DFT results

Na2N2F (R-3m, rhombohedral) / DFT-HSE06 / largest absolute integrated magnetization in any N atomic sphere 0.14 μ_B
Sr3Cr(BO3)3 (R-3, rhombohedral) / DFT-HSE06 / largest absolute integrated magnetization in any Cr atomic sphere 2.53 μ_B
FeIn2SnO6 (P1, triclinic) / DFT-HSE06 / largest absolute integrated magnetization in any Fe atomic sphere 3.43 μ_B
LiCrGe2O6 (C2/c, monoclinic) / DFT-HSE06 / largest absolute integrated magnetization in any Cr atomic sphere 2.41 μ_B [measured: LiCrGe2O6 (monoclinic pyroxene, low-temperature, P21/c): ordered moment 2.33 μB (powder, for Cr, neutron diffraction)]
Li3Cd2PtO6 (C2/m) / DFT-HSE06 / largest absolute integrated magnetization in any Pt atomic sphere 0.37 μ_B
Co2OF3 (Imma, orthorhombic) / DFT-HSE06 / largest absolute integrated magnetization in any Co atomic sphere 2.88 μ_B / largest absolute integrated magnetization in any O atomic sphere 0.34 μ_B
NaBaUCl6 (P-31c, trigonal) / DFT-HSE06 / largest absolute integrated magnetization in any U atomic sphere 2.72 μ_B
CsYCoCl6 (C2) / DFT-HSE06 / largest absolute integrated magnetization in any Co atomic sphere 2.70 μ_B
Na4LiNi5O10 (C2/m, monoclinic) / DFT-HSE06 / largest absolute integrated magnetization in any Ni atomic sphere 0.92 μ_B / largest absolute integrated magnetization in any O atomic sphere 0.14 μ_B
Sr2Ni2ZrS5 (C2/m) / DFT-HSE06 / largest absolute integrated magnetization in any Ni atomic sphere 0.91 μ_B
K2Ni(CO3)2·4H2O (P21/c, monoclinic) / DFT-HSE06 / largest absolute integrated magnetization in any Ni atomic sphere 1.74 μ_B
RbCr4O8 (I4/m) / DFT-HSE06 / largest absolute integrated magnetization in any Cr atomic sphere 2.04 μ_B / largest absolute integrated magnetization in any O atomic sphere 0.21 μ_B
KMgRuCl6 (P312) / DFT-HSE06 / largest absolute integrated magnetization in any Ru atomic sphere 0.76 μ_B
RbKMnCl6 (P312) / DFT-HSE06 / largest absolute integrated magnetization in any Mn atomic sphere 3.17 μ_B
Rb2MoIBr5 (I4mm, tetragonal) / DFT-HSE06 / largest absolute integrated magnetization in any Mo atomic sphere 1.50 μ_B
Sr3FeRhO7 (I4mm, tetragonal) / DFT-HSE06 / largest absolute integrated magnetization in any Fe atomic sphere 3.64 μ_B / largest absolute integrated magnetization in any Rh atomic sphere 0.71 μ_B / largest absolute integrated magnetization in any O atomic sphere 0.22 μ_B